DFT results

| formula | symmetry | case | experimental value | functional | remark | result |
|---|---|---|---|---|---|---|
| LaEr2Ga | P4/mmm | - | - | DFT-PBEsol | - | average volume per atom 27.5 Å^3/atom |
| ZrIrGe | P-6m2, no. 187 | - | - | hybrid DFT (HSE06) | - | density of states within about 0.2 eV of the Fermi energy 0.562 states/eV per atom; average Fermi velocity 4.954 10⁵ m/s; Hill-averaged shear modulus GH 95.83 GPa; VRH-averaged elastic modulus E 247.9 GPa; elastic stiffness coefficient c11 384.7 GPa; elastic stiffness coefficient c12 187.5 GPa |
| AgNCO | P2_1/m, no. 11 | uniaxial strain ε = -1.5% along [100] | unstrained AgNCO (P21/m): highest zone-centre phonon 2152 cm⁻¹ (powder, FT-IR absorption) | rVV10 | without LO-TO splitting | maximum zone-center phonon frequency (no LO-TO splitting) 2159 cm⁻¹ |
| NbTiFe | Imma, no. 74 | - | - | DFT-PBEsol | - | average volume per atom 14.5 Å^3/atom |
| SrMgTaPt2 | I-4m2, no. 119 | - | - | DFT-PBEsol | - | softest optical mode frequency at q = 0 (negative if unstable) 98.06 cm⁻¹; phonon contribution to the basal-plane electrical resistivity at 300 K 130.6 μΩ·cm; phonon-limited resistivity along the c axis at 300 K 175.0 μΩ·cm; λ 0.982; mean free path of electrons at 300 K 1.760 nm |
| MgVAsO2F8 | Cm, no. 8 | - | - | r2SCAN+D3(BJ) | doubtful: two programs disagree under rVV10 | average distance from the As site to the atoms in its nearest-neighbour shell 1.591 Å |
| La4Au2Zn3Ag3 | Fmm2, no. 42 | - | - | DFT (r2SCAN) | - | unit-cell edge length a 7.570 Å; cell length b 9.316 Å; c 16.23 Å; crystal density 8.527 g/cc; mean nearest-neighbour (NN) spacing 2.852 Å |
| Mg3AuAg2 | P4/mmm | - | - | PET-MAD-S 1.6 (machine-learned potential) | - | bulk elastic modulus 71 GPa |
| Cs2SiCl4Br2 | I4/mmm, no. 139 | - | - | MS-PBEl | - | average volume per atom 36.3 Å^3/atom |
| HgSnAs2 | I-42d, no. 122 | - | - | DFT (r2SCAN) | - | bulk elastic modulus 55 GPa |
| Pt2Cu5Ni | I4/mmm, no. 139 | biaxially strained by +1% in the (100) plane | - | DFT (r2SCAN) | doubtful: the average over energy may be far from the value at the Fermi level itself, and can even change the other way | density of states within about 0.2 eV of the Fermi energy 0.664 states/eV per atom |
| Zr3TiV4Ge4 | I4mm, no. 107 | - | - | DFT (LDA) | - | density of states within about 0.4 eV of the Fermi energy 0.555 states/eV per atom |
| HfAg2 | P6/mmm, no. 191 | lattice fixed to that of HfCu2 | - | DFT (LDA) | - | density of states within about 0.2 eV of the Fermi energy 0.458 states/eV per atom; average Fermi velocity 5.939 10⁵ m/s |
| Cu3Sn2Pb | R32, no. 155 | - | - | HSE12 | - | density of states within about 0.4 eV of the Fermi energy 0.289 states/eV per atom |
| Ti2Se | P6_3/mmc, no. 194 | - | Ti2Se (Pnnm): volume 16.46 Å³/atom (diffraction) | DFT-PBEsol | - | average volume per atom 16.9 Å^3/atom |
| In2B3As2Sb3 | R3m | - | - | DFT (LDA) | - | density of states within about 0.2 eV of the Fermi energy 0.192 states/eV per atom |
| FrLiZnPo2 | I-4m2, no. 119 | - | - | hybrid DFT (HSE06) | - | average volume per atom 34.9 Å^3/atom |
| CsK2InCl6 | R3 | - | - | PET-OMat-S (machine-learned potential) | - | softest optical mode frequency at q = 0 (negative if unstable) 35.75 cm⁻¹ |
| BaHfBi2 | R-3m, no. 166 | - | - | v2-sregTM | - | theoretical band gap 0.00 eV |
| TaCu2Zn3 | P4/mmm, no. 123 | - | - | DFT (r2SCAN) | - | ρ(300 K) 10.9 μΩ·cm |
| La2PdZn | Amm2 | - | - | hybrid DFT (HSE06) | doubtful: it includes the strain energy of another functional's geometry | heat of formation -0.61 eV per atom |
| NaAu3HfTe4 | P-43m, no. 215 | - | - | DFT (r2SCAN) | - | orientationally averaged effective hole mass (harmonic average) 0.329 m_e |
| Ra2LaRuO6 | Fm-3m, no. 225 | - | - | r2SCAN+rVV10 | not the ground state | average volume per atom 16.0 Å^3/atom |
| Cs2MgH4 | I4/mmm, no. 139 | biaxially strained by +1.2% in the (100) plane | - | DFT-PBEsol | - | energy relative to the unstrained structure 0.592 meV per atom; mean biaxial stress (tension positive) 0.410 GPa |
| BaSrCuO2Se | I4/mmm | +1.5% biaxial strain in the (001) plane, other dimensions held | - | DFT (r2SCAN) | - | mean nearest-neighbour (NN) spacing 2.458 Å; minimum first-shell distance around Ba 2.727 Å; distance from Ba to its farthest first-shell neighbor 2.727 Å |
| LiSr4B3N6 | Im-3m | - | - | DFT-PBEsol | doubtful: two programs disagree under PBEsol | softest optical mode frequency at q = 0 (negative if unstable) 52.35 cm⁻¹ |
| Sn3Pb2Si3 | Amm2, no. 38 | - | - | DFT-PBEsol | - | average volume per atom 30.1 Å^3/atom |
| Sn2Sb2Te5 | Cm, no. 8 | - | - | DFT (r2SCAN) | - | average volume per atom 34.0 Å^3/atom |
| IrNiCuAl | F-43m, no. 216 | - | - | DFT-PBEsol | - | softest optical mode frequency at q = 0 (negative if unstable) 169.6 cm⁻¹ |
| V2Mo3 | R-3m | - | - | PET-OMat-S (machine-learned potential) | - | elastic stiffness coefficient c44 94.53 GPa; ν_VRH 0.351; aggregate compressional wave velocity VP 6.098 km s⁻¹; transverse acoustic velocity vT in polycrystalline form 2.918 km s⁻¹; Debye temperature derived from elastic moduli 398.0 K |
| CuPO4 | I-4, no. 82 | lattice fixed to that of CuAsO4 | - | hybrid DFT (HSE06) | - | theoretical band gap 1.55 eV |
| LuScTa2O8 | I-4m2, no. 119 | - | - | DFT (LDA) | - | orientationally averaged effective hole mass (harmonic average) 1.441 m_e |